Q: What does LDA give for fcc Ca (Fm-3m) ((001) in-plane biaxial strain of -4.5%, no out-of-plane cell relaxation)?
A: The in-plane ρλ product is 14.58 10⁻¹⁶ Ω m² and the ρλ along the c-axis is 15.03 10⁻¹⁶ Ω m².

In experiments on Ca2ZnN2 (I4/mmm), a = 3.583, c = 12.658 Å (powder X-ray diffraction).
Q: What does PBEsol give for Ca2ZnN2 (I4/mmm)?
A: The unit cell dimension a is 3.542 Å, the lattice parameter c is 12.44 Å, the calculated density is 3.693 g cm⁻³ and the average nearest-neighbor distance ⟨d_NN⟩ is 2.040 Å.

Q: What does PBE give for rock-salt LuS?
A: The B_0 is 105 GPa.

Experiment gives Cu3SbS4 (I-42m) a formation enthalpy of -248 kJ/mol (powder, 298 K, EMF).
Task: estimate the r2SCAN result for famatinite Cu3SbS4.
Answer: formation enthalpy -0.3 eV/atom

When BN (cubic, F-43m) is measured, the thermal conductivity is 760 W/(m K) (300 K). When BN (hexagonal, P63/mmc) is measured, the thermal conductivity is 585 W/(m K) (in the basal plane, bulk, boron-10 isotopically enriched) and the thermal conductivity is 1.7 W/(m K) (polycrystal, along c, 298 K, pyrolytic BN, textured).
Q: What does PBEsol give for w-BN?
A: The mean phonon thermal conductivity κ_ph at a temperature of 300 K is 716.6 W m⁻¹ K⁻¹, the in-plane (⊥ c) lattice thermal conductivity at 300 K is 733.9 W m⁻¹ K⁻¹, the lattice contribution to the c-axis thermal conductivity at 300 K is 682.0 W m⁻¹ K⁻¹ and the orientation-averaged phonon thermal conductivity at 300 K for isotopically pure material is 1330 W m⁻¹ K⁻¹.

Q: What does PET-OMAD-S (machine-learned potential) give for full-Heusler ZrNi2Sn (remark: without LO-TO splitting)?
A: The maximum zone-center phonon frequency (no LO-TO splitting) is 191 cm⁻¹.

Q: What does PET-OMAD-S (machine-learned potential) give for LaRh2Si2 (I4/mmm)?
A: The B_0 is 131 GPa.

Q: What does CHGNet 0.3.0 (machine-learned potential) give for delafossite AgInO2 (+0.5% (0001) biaxial strain)?
A: The E_strained − E_unstrained is 0.380 meV atom⁻¹ and the mean in-plane stress σ_∥ (positive = tensile) is 0.779 GPa.

Task: estimate the SCAN result for TaP (P-6m2).
Answer: formation enthalpy -0.9 eV/atom

Task: estimate the PBEsol result for 211 MAX phase Nb2AlC ([0001] axis strained uniaxially by +1.2%).
Answer: ⟨ε_⊥⟩ -0.335 %

Q: What does WC give for rock-salt HfC (Fm-3m)?
A: The density of states N(E) averaged over approximately E_F ± 0.2 eV is 0.144 states/eV per atom.

Experiment gives unstrained Ti2CS (P63/mmc) a volume of 12.49 Å³/atom (diffraction).
Task: estimate the PW91 result for Ti2CS MAX phase (+2% (0001) biaxial strain).
Answer: cell volume per atom 13 Å³/atom

In experiments on Li2Se (Fm-3m), the volume is 18.05 Å³/atom (diffraction).
Task: estimate the PBEsol result for antifluorite Li2Se.
Answer: cell volume per atom 18 Å³/atom

Q: What does PBEsol give for MgGeN2 (R-3m)?
A: The electron effective mass m* is 0.40 m₀.

Task: estimate the r2SCAN result for cubic Li2S.
Answer: theoretical bandgap 3.9 eV

Task: estimate the revPBE result for Zr3Al (Pm-3m).
Answer: density of states N(E) averaged over approximately E_F ± 0.2 eV 0.767 states/eV per atom and average Fermi velocity 3.126 10⁵ m/s

Q: What does SevenNet-0 (machine-learned potential) give for zinc-blende AlAs (F-43m) (uniaxial strain ∥ [001]: +4.5%, transverse dimensions constant)?
A: The lowest Γ-point phonon frequency excluding acoustic modes (imaginary reported as negative) is 268.5 cm⁻¹.

Task: estimate the PBEsol result for cubic Li3Sb (external pressure of 1.5 GPa).
Answer: B_0 40 GPa

When KF (Fm-3m) is measured, the band gap is 10.8 eV (rock salt, mostly low-temperature values).
Task: estimate the PBEsol result for B1 KF.
Answer: theoretical direct gap E_g,dir 6.194 eV

Q: What does PBEsol give for SrPb3Te4 (Pm-3m)?
A: The electron effective mass m* is 0.13 m₀.

Q: What does PET-OMAD-S (machine-learned potential) give for LiPtIn2 (Fm-3m)?
A: The B_0 is 94 GPa.

Task: estimate the PET-OMAD-S (machine-learned potential) result for Ti2CuAg (P4/mmm).
Answer: C44 70.13 GPa, Poisson's ratio (Hill) 0.364, aggregate compressional wave velocity V_P 4.771 km s⁻¹, aggregate shear-wave velocity V_S 2.206 km s⁻¹ and elastic Debye temperature θ_D 300.4 K

In experiments on RhAl (Pm-3m), the formation enthalpy is -212.7 kJ/mol (powder, direct synthesis calorimetry).
Q: What does PBEsol give for RhAl (P63/mmc)?
A: The formation enthalpy is -0.7 eV/atom.

Task: estimate the PBEsol result for B2 ScAg ([001] axis strained uniaxially by +1%).
Answer: e-ph resistivity at 300 K (I ∥ ab) 21.64 μΩ·cm, phonon-limited resistivity along the c axis at 300 K 22.31 μΩ·cm, electron-phonon mass enhancement parameter λ 0.377, electronic MFP λ_e (T = 300 K) 4.915 nm and lowest Γ-point phonon frequency excluding acoustic modes (imaginary reported as negative) 176.4 cm⁻¹